DFT results

In the lab, Sc (P63/mmc) shows a volume of 25.00 Å³/atom (diffraction). According to GGA-PBE, hcp Sc has an atomic volume of 24.6 Å³ per atom.
At the PBE+D3 level, zinc-blende GaSb [F-43m] (ε_biax = +0.75% in the (110) plane) shows an atomic volume of 29.7 Å³ per atom.
Measurements on TiC (Fm-3m) find a volume of 10.13 Å³/atom (diffraction). According to GGA-PBE, rock-salt TiC [Fm-3m] has an atomic volume of 10.2 Å³ per atom.
At the GGA-PBE level, Ta2AsP [P-6m2] shows an atomic volume of 16.8 Å³ per atom.
Experimentally, unstrained ZnTe (F-43m) has a volume of 28.08 Å³/atom (diffraction). According to GGA-PBEsol, ZnTe [F-43m] (+3% biaxial strain in the (001) plane) has an atomic volume of 28.5 Å³ per atom.
According to GGA-PBEsol, ZnSiN2 [P3m1] has an atomic volume of 10.4 Å³ per atom.
In experiments on PtS (P42/mmc) at ambient pressure, the volume is 18.36 Å³/atom (diffraction). At the GGA-PBEsol level, cooperite (PtS) (external pressure of 6 GPa) shows an atomic volume of 17.6 Å³ per atom.
In the lab, unstrained Ca3PCl3 (Pm-3m) shows a volume of 26.22 Å³/atom (diffraction). At the GGA-PBEsol level, Ca3PCl3 perovskite (ε_biax = -3% in the (001) plane) shows an atomic volume of 24.1 Å³ per atom.
At the r2SCAN meta-GGA level, Ni2LuB2C [I4/mmm] shows an atomic volume of 10.4 Å³ per atom.
When unstrained CuScS2 (P3m1) is measured, the volume is 18.40 Å³/atom (diffraction). According to rev-vdW-DF2, CuScS2 [P3m1] ([0001] axis strained uniaxially by +0.8%) has an atomic volume of 18.2 Å³ per atom.
According to DFT-LDA, AlGaN2 [P4/mmm] (external pressure of 10 GPa) has an atomic volume of 8.4 Å³ per atom.
In experiments on GaTlSe2 (I4/mcm), the volume is 26.01 Å³/atom (diffraction). According to GGA-PBEsol, GaTlSe2 [I4/mcm] has an atomic volume of 25.3 Å³ per atom.
Experimentally, Al3Ta (I4/mmm) at ambient pressure has a volume of 15.75 Å³/atom (293 K, diffraction). At the rev-vdW-DF2 level, D022 Al3Ta (external pressure of 9 GPa) shows an atomic volume of 14.9 Å³ per atom.
According to vdW-DF-C09, Sc2BC2 [I4/mmm] has an atomic volume of 11.6 Å³ per atom.
As measured, In3Y (Pm-3m) has a volume of 24.33 Å³/atom (diffraction). According to GGA-PBEsol, AuCu3-type In3Y [Pm-3m] has an atomic volume of 23.8 Å³ per atom.
According to DFT-LDA, AlRu2Ni [F-43m] has an atomic volume of 12.6 Å³ per atom.